At the GGA-PBEsol level, Cs4CdPb3Br12 (space group Im-3m) (-1.2% biaxial strain in the (001) plane) shows an electron effective mass m* of 0.28 mₑ.
At the r²SCAN level, CsCl-type LaZn (space group No. 221) (-3% equibiaxial strain in (111)) shows a density of electronic states g(E) within roughly 0.2 eV on either side of the Fermi level of 0.979 states/eV per atom, a mean carrier speed at the Fermi energy of 4.290 10⁵ m/s, an E_strained − E_unstrained of 18.53 meV/atom and an avg. in-plane stress (+ = tension) of -3.669 GPa.
According to MACE-MPA-0 (machine-learned potential), cadmium metastannate (space group No. 155) has a volume per atom of 13.4 Å^3/atom.
According to GGA-PBE, FeNiTi2O6 (space group R3) has a magnetic moment of 0.60 μ_B/atom.
According to PBE0@PBE, a freestanding sheet of gallium monotelluride has an E_vac − E_CBM of 3.16 eV.
According to GGA-PBEsol, a freestanding sheet of NiClI (biaxial in-plane strain ε = +1.2%) (remark: doubtful) has an E_vac − E_VBM of 4.87 eV.
At the GGA-PBE level, PbFe2HfO6 (space group R32) (remark: not the ground state) shows a volume per atom of 11.4 Å^3/atom.
At the PET-OMat-S (machine-learned potential) level, the cadmium manganese selenide CdMnSe2 (space group No. 8) shows a formation energy per atom of -0.51 eV/atom.
At the r²SCAN level, ordered Mg0.5Zn0.5O (space group No. 31) shows a theoretical smallest direct gap of 2.293 eV. Experimentally, Mg0.5Zn0.5O (alloy, P63mc) has a band gap of 4.5 eV (film).
According to GGA-PBE, 4H-SiC (space group P63mc) (+3% biaxial strain in the (0001) plane, other dimensions held) has an electron effective mass m* of 0.34 mₑ. In experiments on unstrained SiC (4H, P63mc), the electron mass is 0.36 m_e (300 K).
According to CHGNet 0.3.0 (machine-learned potential), Ti2VCN2 (space group No. 12) (-1% equibiaxial strain in (100)) has an E_strained − E_unstrained of 1.585 meV/atom and an avg. in-plane stress (+ = tension) of -2.656 GPa.
At the GGA-PBE level, scandium orthotantalate (space group No. 4) (constrained to the YTaO4 lattice) shows an average nearest-neighbor distance of 2.036 Å and a ⟨d⟩ from the Sc site to its 7 NNs of 2.260 Å.
According to PET-OMAD-S (machine-learned potential), Ta2Nb2CN3 (space group No. 139) has a volume per atom of 10.6 Å^3/atom.
At the r2SCAN+D3(BJ) level, SiPCl (space group No. 1) (+1.6% uniaxial deformation along [001]) shows a unit cell dimension a of 5.443 Å, a lattice parameter b of 5.416 Å, a cell length c of 6.261 Å, a density of 1.975 g/cm³, an average nearest-neighbor distance of 2.077 Å and a shortest center-to-vertex distance in the Si coordination polyhedron of 2.051 Å.
At the PBE+D3(BJ) level, the tantalum tungsten molybdenum sulfide TaWMo2S8 (space group No. 25) (+0.8% uniaxial deformation along [001]) shows a d_max from S to its first coordination shell of 2.447 Å and a mean transverse normal strain of -0.130 %.
At the r²SCAN level, the barium lead zirconium oxide BaPbZr2O6 (space group No. 225) (remark: doubtful) shows a hole eff. mass (directional harmonic avg.) of 1.530 mₑ.
At the r²SCAN level, ordered Sn0.4Si0.6 (space group No. 12) ([001]–[010] shear strain: +3.6%) shows a theoretical smallest direct gap of 0.421 eV.
According to SCAN, intermetallic IrMn (space group No. 123) (+1.2% equibiaxial strain in (001)) has a theoretical band gap of 0.00 eV.
At the r²SCAN level, hexagonal gadolinium sesquioxide shows a c44 of 79.72 GPa and a maximum site-projected spin moment of 6.837 Bohr magnetons.
At the GGA-PBEsol level, ilmenite NaSbO3 (space group R-3) (+0.5% biaxial strain in the (0001) plane) shows a (0001) out-of-plane strain of -0.302 %.
At the MACE-MPA-0 (machine-learned potential) level, cristobalite-type boron orthophosphate (space group No. 82) shows a volume per atom of 11.1 Å^3/atom. As measured, it has a volume of 10.38 Å³/atom (diffraction).
At the rev-vdW-DF2 level, orthorhombic perovskite rubidium niobate (+2.4% uniaxial deformation along [001]) shows an E_strained − E_unstrained of 2.506 meV/atom and a σ_uniaxial (tensile > 0) of 2.308 GPa.
According to GGA-PBEsol, tetragonal PbTiO3 (space group P4mm) has a theoretical band gap of 1.82 eV.
According to GGA-PBE, MnSnS2 (space group C2/m) (remark: doubtful: the gap is so narrow that the bands may be inverted) has a hole eff. mass (directional harmonic avg.) of 0.256 mₑ.
According to GGA-PBE, TiNiSi-type MnNiGe (+3.6% uniaxial deformation along [010]) has a volume per atom of 13.1 Å^3/atom.
At the r²SCAN level, intermetallic Re3Al (space group No. 63) shows a formation energy per atom of 0.00 eV/atom.
According to GGA-PBEsol, kesterite-type Cu2ZnGeTe4 (+0.8% equibiaxial strain in (001)) has an E_strained − E_unstrained of 0.765 meV/atom and an avg. in-plane stress (+ = tension) of 0.566 GPa.
At the HSE level, rock-salt calcium monosulfide shows a theoretical band gap of 3.61 eV. Measurements on it find a band gap of 4.43 eV (NaCl type, single crystal, 2 K, indirect, X conduction band to Gamma valence band).
At the GGA-PBE level, Sc5Cr2C7 (space group Cmmm) shows a volume per atom of 11.8 Å^3/atom.
According to r²SCAN, intermetallic BaAl2 (space group No. 129) (remark: without LO-TO splitting) has an ω_max(Γ) of 292 1/cm.
According to GGA-PBEsol, AlTaO4 (space group P-421m) has a formation energy per atom of -2.84 eV/atom.
According to rSCAN, the magnesium lead zinc sulfide MgPbZn3S5 (space group No. 160) (constrained to the MgCdZn3S5 lattice) has an electron effective mass m* of 1.06 mₑ.